DFT results

Q: What does r2SCAN+D4 give for C14H8S6 (#14) (at 4 GPa)?
A: The volume is 10.8 Å³/atom.
Measurements on C14H8S6 (P21/c) at ambient pressure find a volume of 13.42 Å³/atom (298 K, diffraction).

Q: What does DFT-r2SCAN give for MgPbP2 (I-42d) (+2.4% uniaxial strain along [001], other dimensions held)?
A: The threshold energy for strong absorption (10 per micrometer) is 1.456 eV, the reflectivity at 589 nm is 34.81 %, the n at 589 nm is 3.118, the 589 nm extinction coefficient is 1.475, the n at 193 nm is 1.520 and the 193 nm extinction coefficient is 2.138.

Task: estimate the DFT-PBEsol result for CuSnBi (#70).
Answer: volume 22.0 Å³/atom

Task: estimate the PET-OMat-S (machine-learned potential) result for Fe3Co (#10).
Answer: Voigt–Reuss–Hill shear modulus 87.38 GPa, E_Hill 222.1 GPa, Poisson's ratio (Voigt–Reuss–Hill average) 0.271, vL (polycrystal) 5.834 km s⁻¹, transverse wave speed cT in a polycrystalline solid 3.270 km s⁻¹ and Debye temperature ΘD from the average sound velocity 480.0 K